First-principles data

crystal; space group; case; theory; result; measured
tetragonal perovskite KNbO3; -; uniaxial strain ε = -1% along [001]; DFT (PBEsol); mean atomic volume 12.7 Å3/atom; unstrained KNbO3 (P4mm): volume 12.98 Å³/atom (diffraction)
AlVO4; Cmcm, orthorhombic; -; SevenNet-0+D3(BJ) (machine-learned potential); bulk modulus K 101 GPa; -